DFT results

Compound	Space group	Case	experiment	Functional	Computed minimum direct band gap [eV]
ilmenite-type LiNbO3	R-3	(0001) surface, 18.9 Å film	bulk LiNbO3 (R3c): smallest direct gap = 3.8 eV (single crystal, optical absorption)	optB88-vdW	3.923
brookite TiO2	Pbca	(010) surface, 13.9 Å film	bulk TiO2 (brookite, Pbca): band gap = 3.3 eV	HSE	3.769
In$_{2}$AlSbAs$_{2}$	P3m1	(11$\bar{2}$0) surface plane, 8.7 Å film	-	GGA-PBE	0.978
HfO$_{2}$	Pca2$_{1}$	-	HfO2 (monoclinic, P21/c): smallest direct gap = 5.61 eV (powder, 300 K, diffuse reflectance)	GGA-PBEsol	4.455
HfZr2Se6	P-31m	sheet, 2 layers	-	WC	1.084
Cd$_{2}$ZnS$_{2}$Se	I$\bar{4}$m2	(100) surface plane, 4.1 Å film	-	PBE0@PBE	3.643
BeCd4Se2Te3	Cm	(010) surface, 8.6 Å film	-	LAK	2.128
PbSn$_{2}$O$_{3}$	Pmmn	-	-	HSE06@PBE	2.775
Si$_{2}$N$_{2}$O	Cmc2$_{1}$	(110) surface plane, 14.1 Å film	-	PBE0@PBE	6.224
InI	Cmcm	(100) surface plane, 9.5 Å film	-	PBE0@PBE	2.950
CuPt-ordered GaAlAs$_{2}$	-	(11$\bar{2}$0) surface plane, 8.0 Å film	-	GGA-PBEsol	1.427
zinc-blende SiGe	F$\bar{4}$3m	-	-	HSE06@PBE	2.363